Simulation summary

compound & symmetry & case & functional & remark & result & expt. \\
\hline
GeSe & - & ultrathin sheet, +1.5% biaxial strain in its plane & DFT (PBEsol) & - & calculated smallest direct gap 1.015 eV & - \\
AsSbSeTe$_2$ & R3m, rhombohedral & - & PBE+D3(BJ) & - & energy of formation -0.12 eV per atom & - \\
HfAl$_2$BaO$_6$ & P4/mmm, tetragonal & - & DFT (LDA) & - & hole mass (harmonic mean over directions) 2.113 m_e & - \\
Li$_2$H$_2$SbCl & Pm, monoclinic & at 2.5 GPa & PET-OMat-S (machine-learned potential) & - & volume 16.3 Å³ per atom & - \\
rock-salt LaN & - & - & r²SCAN+rVV10 & doubtful: the k-points may have missed a band edge, or a crossing of bands & calculated smallest direct gap 0.432 eV & - \\
Pd$_4$GeSi & C2/m, monoclinic & - & DFT (PBEsol) & - & volume 15.6 Å³ per atom & - \\
InSbTe3 & - & sheet, -1.5% biaxial strain in its plane & DFT (r2SCAN) & doubtful: the gap is so narrow that the bands may be crossed or inverted & calculated smallest direct gap 0.168 eV & - \\
InAl$_3$N$_4$ & P$\bar{4}$3m, cubic & - & hybrid DFT (HSE06) & - & calculated smallest direct gap 3.699 eV & - \\
Pt3Ir5Si8 & Cm & - & PET-OMat-S (machine-learned potential) & - & bulk modulus 197 GPa & - \\
Pd$_5$Hf & F$\bar{4}$3m, cubic & - & DFT (PBE) & - & density of states within about 0.2 eV of the Fermi level 0.709 states/eV per atom & - \\
CdSiN$_2$ & P$\bar{6}$m2, hexagonal & - & DFT (LDA) & - & density of states within about 0.2 eV of the Fermi level 0.477 states/eV per atom; mean Fermi velocity 3.854 10⁵ m/s & - \\
BiCu$_4$As$_3$S$_4$ & Pm, monoclinic & -1.6% biaxial strain in the (001) plane & RPBE+D3 & doubtful: the average over energy may be far from the value at the Fermi level itself, and can even change the other way & density of states within about 0.4 eV of the Fermi level 0.125 states/eV per atom & - \\
TiSnPb$_2$O$_6$ & I4mm, tetragonal & - & DFT (PBE) & - & elastic constant C44 -2.27 GPa; shear modulus (Hill average) 18.65 GPa; Young's modulus (Hill average) 51.17 GPa; Poisson's ratio (Hill average) 0.372 & - \\
Zn$_{17}$Th$_2$ & R$\bar{3}$m, rhombohedral & - & MACE-MPA-0 (machine-learned potential) & - & energy of formation -0.22 eV per atom & - \\
W$_3$Ta$_2$Ge$_5$Si$_5$ & Cm, monoclinic & -1.2% uniaxial strain along [010] & DFT (PBEsol) & - & density of states within about 0.4 eV of the Fermi level 0.252 states/eV per atom; energy relative to the unstrained cell 2.831 meV/atom; uniaxial stress, positive in tension -5.211 GPa & - \\
alpha-CsCl & Pm-3m & +0.75% biaxial strain in the (111) plane & DFT (PBE) & without LO-TO splitting & top optical phonon 79 cm⁻¹ & CsCl (Pm-3m): highest zone-centre phonon = 101 cm⁻¹ (film, far-infrared transmission) \\
CoPSe$_3$ & R$\bar{3}$, rhombohedral & - & rev-vdW-DF2 & - & lattice constant a 6.241 Å; lattice constant c 17.64 Å; density 5.473 g/cm³; mean distance to the nearest neighbour 2.359 Å & - \\
AlF$_3$ & Pm$\bar{3}$m, cubic & -3% biaxial strain in the (001) plane, other dimensions held & DFT (PBEsol) & - & mean electron mass 0.56 electron masses & - \\
SnCu & P4/mmm, tetragonal & - & DFT (PBE) & without LO-TO splitting & top optical phonon 105 cm⁻¹ & - \\
Sn$_4$Se$_5$S$_3$ & Cm, monoclinic & +0.5% uniaxial strain along [100] & DFT (PBE) & - & longest distance from Sn to its first shell of neighbours 2.748 Å; mean transverse strain -0.107 % & - \\
GaYN$_2$ & P3m1, trigonal & +2.4% biaxial strain in the (0001) plane, other dimensions held & hybrid DFT (HSE06) & - & calculated smallest direct gap 1.896 eV & - \\
PdCo & R$\bar{3}$m, rhombohedral & +0.75% uniaxial strain along [0001] & DFT (PBEsol) & - & net moment 1.09 μB per atom & unstrained PdCo (Fm-3m): saturation moment per atom = 1.16 μB (extrapolated to 0 K and infinite field, magnetic induction) \\
PbRbI$_2$Br & Pmmm, orthorhombic & at 6 GPa & revTPSS & - & hole mass (harmonic mean over directions) 0.246 m_e & - \\
Ti3Pb & P63/mmc & +3.6% biaxial strain in the (0001) plane & DFT (r2SCAN) & - & lattice constant a 6.170 Å; lattice constant c 4.680 Å; density 7.550 g/cm³; mean distance to the nearest neighbour 2.917 Å; shortest distance from Ti to its first shell of neighbours 2.893 Å; longest distance from Ti to its first shell of neighbours 3.223 Å & - \\